* SnHf2GeO8 (space group Immm, No. 71), at p = 2.5 GPa: HSE06@PBE calculated energy band gap 3.89 eV
* NiLa2O4 (space group Fmmm, No. 69), under biaxial strain of -1.2% in the (110) plane: PET-OMat-S (machine-learned potential) strain-induced change in total energy 2.798 meV/atom, average of the two in-plane principal stresses (tension taken as positive) -2.789 GPa
* Sn3Cu12Sb (space group Pmm2, No. 25), ε_biax = +1.5% in the (001) plane, all other strains zero: DFT-PBE (remark: doubtful) strain-induced change in total energy 4.611 meV/atom
* MnBr2 (space group C2/m, No. 12), at p = 3 GPa: WC net spin moment 0.00 μB/atom
* Bi (space group P4/nmm), at 0.5 GPa: optB88-vdW (remark: doubtful) ⟨vF⟩ 12.88 10⁵ m/s
* LaAs3O8 (space group Cm, No. 8): HSE06@PBE calculated smallest direct gap 4.092 eV
* R8 Si (space group R-3, No. 148), under biaxial strain of -0.5% in the (0001) plane: DFT-PBEsol volume 17.6 A^3/atom [expt.: unstrained Si (Fd-3m): volume = 20.02 Å³/atom (300 K, diffraction)]
* AuBiSSe (space group R3m), at 3 GPa: DFT-PBEsol hole effective mass (harmonic mean over directions) 0.528 m0